{"formula": "Zn11Ca2Ba", "sg": "#71", "xc": "GGA-PBEsol", "v_L (polycrystal) [km/s]": 4.024, "transverse sound velocity v_t of the polycrystalline aggregate [km/s]": 2.175, "elastic-constant Debye temperature T_D [K]": 273.7}
{"formula": "Cu2NiCo", "sg": "#166", "xc": "GGA-PBEsol", "v_L (polycrystal) [km/s]": 5.763, "transverse sound velocity v_t of the polycrystalline aggregate [km/s]": 2.987, "elastic-constant Debye temperature T_D [K]": 450.1}
{"formula": "Ba3Sr3Ir3AlGa2", "sg": "Cm", "xc": "GGA-PBEsol", "v_L (polycrystal) [km/s]": 2.363, "transverse sound velocity v_t of the polycrystalline aggregate [km/s]": 1.068, "elastic-constant Debye temperature T_D [K]": 111.2}
{"formula": "Ca2Pb2TeS3", "sg": "I4/mmm", "xc": "GGA-PBEsol", "v_L (polycrystal) [km/s]": 4.041, "transverse sound velocity v_t of the polycrystalline aggregate [km/s]": 2.256, "elastic-constant Debye temperature T_D [K]": 251.0}
{"formula": "AgPtCu10", "sg": "I4/mmm", "xc": "GGA-PBEsol", "v_L (polycrystal) [km/s]": 4.720, "transverse sound velocity v_t of the polycrystalline aggregate [km/s]": 2.171, "elastic-constant Debye temperature T_D [K]": 317.1}
{"formula": "Co2Ni3", "sg": "I4/mmm", "xc": "r2SCAN meta-GGA", "v_L (polycrystal) [km/s]": 6.136, "transverse sound velocity v_t of the polycrystalline aggregate [km/s]": 3.188, "elastic-constant Debye temperature T_D [K]": 483.7}
{"formula": "AlAuZr", "sg": "#216", "xc": "HSE06 hybrid DFT", "v_L (polycrystal) [km/s]": 5.008, "transverse sound velocity v_t of the polycrystalline aggregate [km/s]": 2.724, "elastic-constant Debye temperature T_D [K]": 329.9}
{"formula": "ordered Al0.375In0.125Ga0.5P0.75Sb0.25", "sg": "#6", "xc": "PET-OMat-S (machine-learned potential)", "v_L (polycrystal) [km/s]": 5.350, "transverse sound velocity v_t of the polycrystalline aggregate [km/s]": 3.057, "elastic-constant Debye temperature T_D [K]": 352.6}
{"formula": "Nb6TeSe", "sg": "Pm-3", "xc": "GGA-PBEsol", "v_L (polycrystal) [km/s]": 5.681, "transverse sound velocity v_t of the polycrystalline aggregate [km/s]": 3.099, "elastic-constant Debye temperature T_D [K]": 398.7}
{"formula": "BiAgSr", "sg": "#216", "xc": "GGA-PBEsol", "v_L (polycrystal) [km/s]": 3.108, "transverse sound velocity v_t of the polycrystalline aggregate [km/s]": 1.671, "elastic-constant Debye temperature T_D [K]": 180.0}
{"formula": "Ba2LaRhO6", "sg": "Fm-3m", "xc": "MACE-MPA-0 (machine-learned potential)", "v_L (polycrystal) [km/s]": 5.152, "transverse sound velocity v_t of the polycrystalline aggregate [km/s]": 2.510, "elastic-constant Debye temperature T_D [K]": 332.0}
{"formula": "Mg2Sc6N", "sg": "Fm-3m", "xc": "MACE-MPA-0 (machine-learned potential)", "v_L (polycrystal) [km/s]": 5.880, "transverse sound velocity v_t of the polycrystalline aggregate [km/s]": 3.018, "elastic-constant Debye temperature T_D [K]": 362.1}
{"formula": "Ir2Ba", "sg": "#212", "xc": "SevenNet-l3i5 (machine-learned potential)", "v_L (polycrystal) [km/s]": 3.151, "transverse sound velocity v_t of the polycrystalline aggregate [km/s]": 1.181, "elastic-constant Debye temperature T_D [K]": 134.3, "experiment": "Ir2Ba (Fd-3m): Debye temperature 147 K (polycrystal, calorimetric, T³ term of the low-temperature heat capacity)"}
{"formula": "PdFe5", "sg": "#10", "xc": "r2SCAN meta-GGA", "v_L (polycrystal) [km/s]": 5.394, "transverse sound velocity v_t of the polycrystalline aggregate [km/s]": 2.573, "elastic-constant Debye temperature T_D [K]": 371.1}
{"formula": "half-Heusler NiTiGe", "xc": "MACE-MPA-0 (machine-learned potential)", "v_L (polycrystal) [km/s]": 5.891, "transverse sound velocity v_t of the polycrystalline aggregate [km/s]": 3.180, "elastic-constant Debye temperature T_D [K]": 427.1}
{"formula": "La2Lu2Te2SeS", "sg": "P2/m", "xc": "GGA-PBEsol", "v_L (polycrystal) [km/s]": 3.818, "transverse sound velocity v_t of the polycrystalline aggregate [km/s]": 1.983, "elastic-constant Debye temperature T_D [K]": 221.9}
{"formula": "inverse perovskite PbBa3O", "xc": "r2SCAN meta-GGA", "v_L (polycrystal) [km/s]": 3.433, "transverse sound velocity v_t of the polycrystalline aggregate [km/s]": 2.065, "elastic-constant Debye temperature T_D [K]": 211.9}
{"formula": "PdNi4S8", "sg": "F-43m", "xc": "PET-OMat-S (machine-learned potential)", "v_L (polycrystal) [km/s]": 5.090, "transverse sound velocity v_t of the polycrystalline aggregate [km/s]": 2.475, "elastic-constant Debye temperature T_D [K]": 321.9}
{"formula": "MnFeCoNi", "sg": "P3m1", "xc": "GGA-PBEsol", "v_L (polycrystal) [km/s]": 6.884, "transverse sound velocity v_t of the polycrystalline aggregate [km/s]": 3.783, "elastic-constant Debye temperature T_D [K]": 579.4}
{"formula": "Pt3Co4Rh", "sg": "#12", "xc": "GGA-PBEsol", "v_L (polycrystal) [km/s]": 5.205, "transverse sound velocity v_t of the polycrystalline aggregate [km/s]": 2.745, "elastic-constant Debye temperature T_D [K]": 390.3}
{"formula": "ZnCoY2", "sg": "#123", "xc": "GGA-PBEsol", "v_L (polycrystal) [km/s]": 4.473, "transverse sound velocity v_t of the polycrystalline aggregate [km/s]": 2.421, "elastic-constant Debye temperature T_D [K]": 296.7}
{"formula": "PdMnTe4", "sg": "#12", "xc": "GGA-PBEsol", "v_L (polycrystal) [km/s]": 3.286, "transverse sound velocity v_t of the polycrystalline aggregate [km/s]": 1.766, "elastic-constant Debye temperature T_D [K]": 203.5}
{"formula": "ordered Hf0.5Ti1.5NiSi2", "sg": "#38", "xc": "GGA-PBEsol", "v_L (polycrystal) [km/s]": 6.929, "transverse sound velocity v_t of the polycrystalline aggregate [km/s]": 4.042, "elastic-constant Debye temperature T_D [K]": 553.7}
{"formula": "Ba3ZnNi2O6", "sg": "C2", "xc": "GGA-PBEsol", "v_L (polycrystal) [km/s]": 4.807, "transverse sound velocity v_t of the polycrystalline aggregate [km/s]": 2.332, "elastic-constant Debye temperature T_D [K]": 309.4}
{"formula": "rock-salt cadmium sulfide", "xc": "HSE06 hybrid DFT", "v_L (polycrystal) [km/s]": 4.707, "transverse sound velocity v_t of the polycrystalline aggregate [km/s]": 2.524, "elastic-constant Debye temperature T_D [K]": 307.8, "experiment": "CdS (hexagonal, P63mc): Debye temperature 215 K; CdS (hexagonal, point group 6mm, P63mc): transverse speed of sound 1.8 km/s (single crystal, shear mode); CdS (wurtzite, P63mc): longitudinal speed of sound 4.24 km/s"}
{"formula": "ordered LiSrAs0.5P0.5", "sg": "#26", "xc": "GGA-PBEsol", "v_L (polycrystal) [km/s]": 4.764, "transverse sound velocity v_t of the polycrystalline aggregate [km/s]": 2.881, "elastic-constant Debye temperature T_D [K]": 339.3}
{"formula": "ZrAuAgK2Te4", "sg": "#21", "xc": "GGA-PBEsol", "v_L (polycrystal) [km/s]": 2.565, "transverse sound velocity v_t of the polycrystalline aggregate [km/s]": 1.302, "elastic-constant Debye temperature T_D [K]": 137.1}
{"formula": "ZnRhScMg", "sg": "#216", "xc": "MACE-MPA-0 (machine-learned potential)", "v_L (polycrystal) [km/s]": 4.625, "transverse sound velocity v_t of the polycrystalline aggregate [km/s]": 2.280, "elastic-constant Debye temperature T_D [K]": 296.8}
{"formula": "RbKGe2H6", "sg": "Pm", "xc": "GGA-PBEsol", "v_L (polycrystal) [km/s]": 2.916, "transverse sound velocity v_t of the polycrystalline aggregate [km/s]": 1.680, "elastic-constant Debye temperature T_D [K]": 216.2}
{"formula": "Ga2Al3As3Sb2", "sg": "Imm2", "xc": "GGA-PBEsol", "v_L (polycrystal) [km/s]": 4.902, "transverse sound velocity v_t of the polycrystalline aggregate [km/s]": 2.779, "elastic-constant Debye temperature T_D [K]": 313.9}
{"formula": "cubic antiperovskite Ca3SiO", "xc": "MACE-MPA-0+D3(BJ) (machine-learned potential)", "v_L (polycrystal) [km/s]": 6.957, "transverse sound velocity v_t of the polycrystalline aggregate [km/s]": 4.168, "elastic-constant Debye temperature T_D [K]": 498.6}
{"formula": "Al4Ni3Co3Ta2", "sg": "#139", "xc": "GGA-PBEsol", "v_L (polycrystal) [km/s]": 5.776, "transverse sound velocity v_t of the polycrystalline aggregate [km/s]": 3.003, "elastic-constant Debye temperature T_D [K]": 434.4}